formula  symmetry  case  method  remark  result  measured
tetragonal SrAl₂TiO₆  P4/mmm  lattice fixed to that of SrAl₂PbO₆  GGA-PBEsol  -  calculated direct gap E_g,dir 0.743 eV  -
tetragonal LaAgTa₂O₇  I4̄m2  uniaxial strain ε = -3% along [110]  PET-OMat-S (machine-learned potential)  -  volume per atom 15.0 Å^3/atom  -
orthorhombic Ti₃Co₂NiSi₃  Amm2  +1.5% (001) biaxial strain  GGA-PBE  -  density of states within about 0.2 eV of the Fermi energy 0.768 states/eV per atom; E(ε) − E(0) 5.952 meV per atom; mean in-plane stress (negative in compression) 4.881 GPa  -
trigonal VAl₂O₄F  P3₂  -  PBE+U  -  largest on-site spin moment 1.920 μ_B  -
cubic Fe₃In  Pm3̄m  lattice fixed to that of Pt₃In  GGA-PBE  -  density of states within about 0.2 eV of the Fermi energy 0.912 states/eV per atom; mean Fermi velocity ⟨v_F⟩ 2.649 10⁵ m/s; spin polarization around the Fermi energy -51.19 %; largest on-site spin moment 2.671 μ_B  -
Cd2ZnSSe2  Cm  +2% biaxial strain in the (100) plane, other dimensions held  r²SCAN  doubtful  E(ε) − E(0) 7.236 meV per atom  -
monoclinic RhCo₂  C2/m  uniaxial strain ε = -2% along [010]  PET-OMat-S (machine-learned potential)  -  E(ε) − E(0) 3.201 meV per atom; uniaxial normal stress (compression negative) -4.270 GPa  -
B4 MgO  -  -  r²SCAN+SOC  -  volume per atom 11.7 Å^3/atom  MgO (Fm-3m): volume 9.34 Å³/atom (296 K, diffraction)